DFT results

* FeRuSiP in Pm, 2/2 SL: SevenNet-l3i5 (machine-learned potential) volume 12.7 Å³/atom
* HfTaN$_2$ in P$\bar{6}$m2: PBEsol density of states within about 0.4 eV of the Fermi level 0.338 states/eV per atom
* dhcp aluminium in P6$_3$/mmc: WC volume 16.3 Å³/atom [experimental value: Al (Fm-3m): volume 16.41 Å³/atom (diffraction)]
* VSnSe$_4$ in P2/m: PBE+D3(BJ) density of states within about 0.4 eV of the Fermi level 0.588 states/eV per atom, spin polarisation near the Fermi level 37.68 %, largest spin moment on one atom 0.889 μB
* CdMnO$_2$ in P3m1: LDA (remark: not the ground state) density 6.013 g/cm³, mean distance to the nearest neighbour 2.011 Å, lattice constant a 3.392 Å, lattice constant c 5.524 Å, mean distance from Mn to its 4 nearest neighbours 1.991 Å
* PdPtGeSi in Pm, 1/1 SL: revPBE (remark: doubtful: it includes the strain energy of another functional's geometry) formation energy -0.51 eV/atom
* PtSSe, sheet, two layers, parallel, S over Pt: PBE (remark: doubtful) electron affinity 4.07 eV
* BaAgBi in P63/mmc: PET-OMAD-S (machine-learned potential) volume 32.1 Å³/atom [experimental value: volume 32.17 Å³/atom (293 K, diffraction)]